DFT results

- Cd3ZnS4 (Pm), biaxial ε∥ = -0.5%, (001) plane: DFT-PBEsol volume 23.2 Å³/atom
- InBNP (P3m1): DFT-PBEsol (remark: doubtful) shear modulus (Hill average) 75.10 GPa, Young's modulus (Hill average) 190.3 GPa, elastic constant C11 247.2 GPa, elastic constant C12 74.54 GPa, elastic constant C13 55.57 GPa, elastic constant C33 372.8 GPa
- Rb2PtSi2 (P-3m1): PET-OMat-S (machine-learned potential) formation energy -0.05 eV/atom
- Ga2Ge2O7 (Fd-3m): MS2 hole mass (harmonic mean over directions) 1.531 m_e
- Zn2PCl (P3m1), biaxial ε∥ = +1%, (0001) plane: PBEsol+D3(BJ) volume 20.8 Å³/atom
- HgBa2CuO4 (P4/mmm): DFT-PBEsol formation energy -1.66 eV/atom
- Li2In2SeS3 (C2): PET-MAD-S 1.6 (machine-learned potential) shear modulus (Hill average) 17.40 GPa, Young's modulus (Hill average) 45.42 GPa, Poisson's ratio (Hill average) 0.305, longitudinal speed of sound in a polycrystal 4.109 km/s, transverse speed of sound in a polycrystal 2.175 km/s, elastic Debye temperature 252.2 K
- Cs4SnS4 (P-43m), biaxial ε∥ = +2.4%, (001) plane: HSE06@PBE computed band gap 3.38 eV
- B12PbSn (P4/mmm): DFT-PBE lattice constant a 4.211 Å, lattice constant c 8.422 Å, density 5.066 g/cm³, mean distance to the nearest neighbour 1.905 Å, shortest distance from B to its first shell of neighbours 1.700 Å, longest distance from B to its first shell of neighbours 1.773 Å
- BaCdAsF (P4/nmm), +3% uniaxial strain along [001], other dimensions held: DFT-PBEsol (remark: doubtful) static dielectric constant 20.8
- Ta3Mn2Ga6 (Pmmn): DFT-PBE lattice constant a 5.222 Å, lattice constant b 8.509 Å, lattice constant c 7.616 Å
- Gd2Mo2O7 (Fd-3m): DFT-PBEsol density of states within about 0.4 eV of the Fermi level 0.478 states/eV per atom, spin polarisation near the Fermi level 18.03 %, largest spin moment on one atom 6.796 μB [observed: ordered moment 5.7 μB (for Gd, 1.7 K, neutron powder diffraction)]
- HgGa2As2 (Cmmm): DFT (LDA) formation energy 0.06 eV/atom
- ReCoP (Pnma): CHGNet 0.3.0 (machine-learned potential) (remark: doubtful: it relaxed to a cell whose proportions differ from the given one's by over 8%) volume 12.2 Å³/atom
- CoNiSe2 (P-3m1), -1% biaxial strain in the (0001) plane: DFT-PBE density of states within about 0.2 eV of the Fermi level 0.944 states/eV per atom, mean Fermi velocity 2.986 10⁵ m/s, energy relative to the unstrained cell 1.836 meV/atom, mean in-plane stress, positive in tension -1.816 GPa
- KLiSnN2 (P-4m2), +1% biaxial strain in (100), no Poisson relaxation: PET-OMat-S (machine-learned potential) lowest optical phonon at the zone centre (negative if imaginary) 82.35 cm⁻¹
- Li2MgPb (Fm-3m): DFT-PBE density 5.129 g/cm³, mean distance to the nearest neighbour 2.955 Å, lattice constant a 6.824 Å, mean distance from the Mg site to its 8 nearest neighbours 2.955 Å [observed: a = 6.822 Å (diffraction)]
- Cu2FeSnS4 (I-42m), +1.5% uniaxial strain along [110]: PET-OMat-S (machine-learned potential) energy relative to the unstrained cell 1.119 meV/atom, uniaxial stress, positive in tension 1.158 GPa
- Ag2ClI (P3m1): LDA (VWN) computed smallest direct gap 0.661 eV
- Ni2PCl (P3m1): DFT-PBEsol density 5.187 g/cm³, mean distance to the nearest neighbour 2.147 Å, lattice constant a 3.104 Å, lattice constant c 7.050 Å, mean distance from the Ni site to its 4 nearest neighbours 2.231 Å
- CrNbCSi (R3m): MACE-MPA-0 (machine-learned potential) elastic constant C44 80.40 GPa, Poisson's ratio (Hill average) 0.315, longitudinal speed of sound in a polycrystal 6.468 km/s, transverse speed of sound in a polycrystal 3.362 km/s, elastic Debye temperature 483.2 K
- SrAlGeH (P3m1): DFT-PBEsol bulk modulus 52 GPa
- Pb2SnCd2S5 (R3m): PET-MAD-S 1.6 (machine-learned potential) volume 23.6 Å³/atom
- InGaAs2 (P3m1), biaxial ε∥ = -0.75%, (11-20) plane: DFT-PBEsol volume 25.2 Å³/atom
- CsLaIrO4 (I4mm): SevenNet-l3i5 (machine-learned potential) shear modulus (Hill average) 25.64 GPa, Young's modulus (Hill average) 71.43 GPa, elastic constant C11 171.8 GPa, elastic constant C12 47.37 GPa, elastic constant C13 86.56 GPa, elastic constant C33 260.9 GPa
- Al2PAs (R3m), +1.5% uniaxial strain along [11-20], other dimensions held: DFT-PBE energy relative to the unstrained cell 2.075 meV/atom, uniaxial stress, positive in tension 2.034 GPa
- MgCd2ZnO4 (P3m1): DFT-r2SCAN hole mass (harmonic mean over directions) 0.724 m_e
- WNbS4 (P21/m), pressure: 6 GPa: PBE+D3(BJ) volume 16.7 Å³/atom
- CuGaCl4 (Cmmm), at 2 GPa: rev-vdW-DF2 volume 20.1 Å³/atom [observed: CuGaCl4 (P-42c) at ambient pressure: volume 24.90 Å³/atom (288 K, diffraction)]
- CsCl-type LiAu: MACE-MPA-0 (machine-learned potential) volume 15.4 Å³/atom
- Bi2InSbTe6 (R3m), biaxial ε∥ = -1.2%, (0001) plane: PBE+D3(BJ) (remark: doubtful) density of states within about 0.2 eV of the Fermi level 0.073 states/eV per atom
- HfZr2GeO8 (Amm2), pressure: 6 GPa: DFT (LDA) computed smallest direct gap 2.708 eV